Calculated properties

LDA run on Ge3Sb6SeS2Te9, sheet (remark: doubtful: it includes the strain energy of another functional's geometry) finished: E_form = -0.13 eV atom⁻¹
LDA run on TiSnS4 (space group Imma) finished: E_form = -0.93 eV atom⁻¹
PBE+D3(BJ) run on HgZnSe2O8 (space group Pm) (remark: doubtful: it includes the strain energy of another functional's geometry) finished: E_form = -0.70 eV atom⁻¹
RPBE run on Zn4S3Te (space group Amm2) (remark: doubtful: it includes the strain energy of another functional's geometry) finished: E_form = -0.62 eV atom⁻¹
PET-OMAD-S (machine-learned potential) run on PtAuSn2 (space group P-3m1) finished: E_form = -0.40 eV atom⁻¹
revPBE run on Ta3NbO10 (space group Pm) (remark: doubtful: it includes the strain energy of another functional's geometry) finished: E_form = -2.65 eV atom⁻¹
MACE-MPA-0 (machine-learned potential) run on TiTaRu2 (space group Pmma) finished: E_form = -0.54 eV atom⁻¹
PET-OMat-S (machine-learned potential) run on NiRu3Si8 (space group Pm-3m) finished: E_form = -0.32 eV atom⁻¹
GGA-PBE run on GaAlNP (space group Pmm2) (remark: doubtful: it includes the strain energy of another functional's geometry) finished: E_form = -0.44 eV atom⁻¹
PET-OMat-S (machine-learned potential) run on Ta3Mo2WN6 (space group P3) finished: E_form = -0.80 eV atom⁻¹
GGA-PBEsol run on Cs3RbO2 (space group Pn-3m) finished: E_form = -1.00 eV atom⁻¹
PET-MAD-S 1.6 (machine-learned potential) run on niobium monohydride (NbH) (space group I4/mmm) finished: E_form = -0.13 eV atom⁻¹
r²SCAN+rVV10 run on Bi4S3Te3 (space group C2/m) (remark: doubtful: it includes the strain energy of another functional's geometry) finished: E_form = -0.32 eV atom⁻¹
PBE+D3(BJ) run on ZnSiCS (space group R3m) finished: E_form = 0.26 eV atom⁻¹
MACE-MPA-0 (machine-learned potential) run on In4GaTe5 (space group C2/m) finished: E_form = -0.31 eV atom⁻¹
r²SCAN+rVV10 run on beta-molybdenum disilicide (space group P6_222) (remark: doubtful: it includes the strain energy of another functional's geometry) finished: E_form = -0.46 eV atom⁻¹ [experiment: MoSi2 (I4/mmm): formation enthalpy -131.4 kJ/mol (298 K)]
PET-MAD-S 1.6 (machine-learned potential) run on Y3Sc2InN6 (space group Cm) finished: E_form = -1.71 eV atom⁻¹
PET-MAD-S 1.6 (machine-learned potential) run on Ta5Nb2C7 (space group C2/m) finished: E_form = -0.73 eV atom⁻¹
GGA-PBE run on Cd2SeTe (space group P3m1) finished: E_form = -0.52 eV atom⁻¹
GGA-PBEsol run on YCo4Ni (space group Cmmm) finished: E_form = -0.12 eV atom⁻¹
GGA-PBE run on Al3In3P5As (space group P1) finished: E_form = -0.40 eV atom⁻¹
GGA-PBEsol run on HfTi2ZrSe7Te, sheet finished: E_form = -1.14 eV atom⁻¹
rev-vdW-DF2 run on Td-tungsten diselenide (remark: doubtful: it includes the strain energy of another functional's geometry) finished: E_form = -0.44 eV atom⁻¹ [experiment: WSe2 (P63/mmc): formation enthalpy -185.3 kJ/mol (298 K)]
LDA run on TaGe2 (space group P6222) (remark: doubtful: it includes the strain energy of another functional's geometry) finished: E_form = -0.31 eV atom⁻¹